First-principles data

Within PBEsol, rock-salt CaS in Fm-3m (+2.4% biaxial strain in the (001) plane) is found to have a computed lowest direct bandgap of 3.021 eV. When unstrained CaS (NaCl structure, Fm-3m) is measured, the smallest direct gap is 5.34 eV (2 K, at X).
Within PBEsol, C11b TaNi2 is found to have a unit-cell edge length a of 3.135 angstrom, a lattice parameter c of 7.795 angstrom, a crystal density of 12.93 g cm⁻³, a mean nearest-neighbour (NN) spacing of 2.569 angstrom, a shortest center-to-vertex distance in the Ta coordination polyhedron of 2.569 angstrom and a longest Ta bond length in the first coordination shell of 2.599 angstrom. Experimentally, TaNi2 (I4/mmm) has a = 3.16, c = 7.95 Å (diffraction).
Within r2SCAN, Al is found to have an electron-phonon coupling constant λ of 0.373 and an electron mean free path at 300 K of 27.23 nm. Experimentally, it has an electron–phonon coupling constant of 0.38 (by McMillan's formula, inverted McMillan formula from Tc and the Debye temperature).
Within HSE06@PBE, antifluorite Na2Se in Fm-3m (at 0.5 GPa) is found to have a computed lowest direct bandgap of 3.021 eV.